First-principles data

formula  symmetry  system  theory  volume [Å³/atom]  experiment
Mn4Fe  I4/m  -  r²SCAN  13.0  -
LiTi(HF2)F4  C2/c  -  HSEsol  14.9  -
RhZn3As3  Pca2_1  -  r²SCAN+rVV10  17.8  -
Sn3Se5  P2_1/m  -  r²SCAN+rVV10  26.7  -
spinel Cu2GeO4  I4_1/amd  -  r²SCAN+U  10.6  -
MnIrAs  F-43m  -  r²SCAN  16.6  -
SrNbVO6  P2_12_12_1  -  r²SCAN+rVV10  12.4  -
MgHf2TaN5  Cm  NM calculation  r²SCAN  12.8  -
Al3O4  P2_1/c  -  r²SCAN  10.1  -
Cu2TaO3  P2/c  -  r²SCAN  13.1  -
HfGe4Bi5  Pmm2  -  r²SCAN+rVV10  25.7  -
ordered Mg0.25Zn0.75S  R3m  -  r²SCAN  19.6  -
BaPdAl2O5  Ama2  -  r²SCAN  14.5  -
Be3Sb2P4  P2_12_12  -  r²SCAN+rVV10  19.4  -
RhAu3Sb2  P2_1/m  -  r²SCAN+rVV10  19.8  -
Ga2O3  Cmc2_1  -  r²SCAN  14.3  Ga2O3 (C2/m): volume 10.44 Å³/atom (273 K, diffraction)